* InAl6N5As2 in Imm2: PET-MAD-S 1.6 (machine-learned potential) (remark: without LO-TO splitting) highest Γ-point phonon frequency 731 cm^-1
* In2Ga5P7 in R3m: PET-OMAD-S+D3(BJ) (machine-learned potential) (remark: without LO-TO splitting) highest Γ-point phonon frequency 387 cm^-1
* purple plague (AuAl2) in Fm-3m, uniaxial strain ∥ [111]: +0.5%: PET-OMAD-S (machine-learned potential) (remark: without LO-TO splitting) highest Γ-point phonon frequency 259 cm^-1
* Co2Ag in P-3m1: EAM (force field) (remark: without LO-TO splitting) highest Γ-point phonon frequency 263 cm^-1
* rock-salt TiN: SevenNet-l3i5 (machine-learned potential) (remark: without LO-TO splitting) highest Γ-point phonon frequency 486 cm^-1
* Mg2PCl in P-6m2: r2SCAN meta-GGA (remark: without LO-TO splitting) highest Γ-point phonon frequency 345 cm^-1
* wurtzite GaAs in P63mc, on the lattice of AlAs: DFT (PBEsol) (remark: without LO-TO splitting) highest Γ-point phonon frequency 262 cm^-1; vs lab value: GaAs (P63mc): highest zone-centre phonon 267 cm⁻¹ (nanostructure, Raman scattering at room temperature)
* SnSi2Ge3 in I-4m2: PET-OMat-S (machine-learned potential) (remark: without LO-TO splitting) highest Γ-point phonon frequency 370 cm^-1
* MoSeTe, 2D sheet, in-plane strain: +1%, biaxial: SevenNet-0 (machine-learned potential) (remark: without LO-TO splitting) highest Γ-point phonon frequency 276 cm^-1
* B3AlN2As2 in P3m1: MACE-MPA-0 (machine-learned potential) (remark: without LO-TO splitting) highest Γ-point phonon frequency 825 cm^-1
* L10 PdZn in P4/mmm, uniaxial strain ∥ [100]: +2%: PW91 (remark: without LO-TO splitting) highest Γ-point phonon frequency 178 cm^-1
* Hg4SSeTe2 in R3m: MACE-MPA-0 (machine-learned potential) (remark: without LO-TO splitting) highest Γ-point phonon frequency 218 cm^-1
* BaHF in F-43m: DFT-LDA (remark: without LO-TO splitting) highest Γ-point phonon frequency 781 cm^-1
* In2GaNAs2 in P3m1: PET-OMAD-S (machine-learned potential) (remark: without LO-TO splitting) highest Γ-point phonon frequency 507 cm^-1
* TiVCN in P4/mmm, in the TiNbCN lattice: PET-MAD-S 1.6 (machine-learned potential) (remark: without LO-TO splitting) highest Γ-point phonon frequency 544 cm^-1
* TiS2 in P-3m1, +3% biaxial strain in the (0001) plane, other dimensions held: PBE+D3(BJ) (remark: without LO-TO splitting) highest Γ-point phonon frequency 353 cm^-1
* quartz-type GeO2: rigid-ion Morse (force field) (remark: without LO-TO splitting) highest Γ-point phonon frequency 1041 cm^-1; vs lab value: highest zone-centre phonon 960 cm⁻¹ (Raman)
* ZrTe2, 2D sheet, in-plane strain: +1.5%, biaxial: DFT-LDA (remark: without LO-TO splitting) highest Γ-point phonon frequency 215 cm^-1
* AlIn2GaO6 in R3: DFT (PBE) (remark: without LO-TO splitting) highest Γ-point phonon frequency 627 cm^-1
* SnSe2, 2D sheet: DFT (PBEsol) (remark: without LO-TO splitting) highest Γ-point phonon frequency 260 cm^-1
* Al2CS in P3m1: MACE-MPA-0 (machine-learned potential) (remark: without LO-TO splitting) highest Γ-point phonon frequency 705 cm^-1
* SnSi4CGe4 in R3m: GFN1-xTB (tight binding) (remark: without LO-TO splitting) highest Γ-point phonon frequency 498 cm^-1
* PtRuNi2Si4 in Pm: PET-OMat-S (machine-learned potential) (remark: without LO-TO splitting) highest Γ-point phonon frequency 424 cm^-1
* HfTiO4 in I-4m2, uniaxial strain ∥ [001]: +1%: DFT (PBEsol) (remark: without LO-TO splitting) highest Γ-point phonon frequency 686 cm^-1
* zinc-blende CdSe in F-43m: PET-OMAD-S+D3(BJ) (machine-learned potential) (remark: without LO-TO splitting) highest Γ-point phonon frequency 177 cm^-1; vs lab value: zone-centre TO phonon 169 cm⁻¹ (zincblende, 300 K)
* Cu6InBi in Pmm2: PET-OMat-S (machine-learned potential) (remark: without LO-TO splitting) highest Γ-point phonon frequency 211 cm^-1
* rock-salt NaBr in Fm-3m, -3.6% equibiaxial strain in (001): DFT (PBEsol) (remark: without LO-TO splitting) highest Γ-point phonon frequency 180 cm^-1; vs lab value: NaBr (Fm-3m): highest zone-centre phonon 135 cm⁻¹ (film, far-infrared transmission)
* MoSSe, 2D sheet, uniaxial strain εxx = +3.6%, x ∥ shortest lattice vector: GFN1-xTB (tight binding) (remark: without LO-TO splitting) highest Γ-point phonon frequency 370 cm^-1
* ScAlN2 in R-3m, uniaxial strain ∥ [11-20]: +1%: PET-OMat-S (machine-learned potential) (remark: without LO-TO splitting) highest Γ-point phonon frequency 663 cm^-1
* Ba2AgSb in Fm-3m, -1.5% equibiaxial strain in (001): SevenNet-l3i5 (machine-learned potential) (remark: without LO-TO splitting) highest Γ-point phonon frequency 75 cm^-1
* halite (NaCl): CHGNet 0.3.0 (machine-learned potential) (remark: without LO-TO splitting) highest Γ-point phonon frequency 108 cm^-1; vs lab value: NaCl (Fm-3m): highest zone-centre phonon 164 cm⁻¹ (film, far-infrared transmission)
* GaAlSb2 in R3m: r2SCAN meta-GGA (remark: without LO-TO splitting) highest Γ-point phonon frequency 322 cm^-1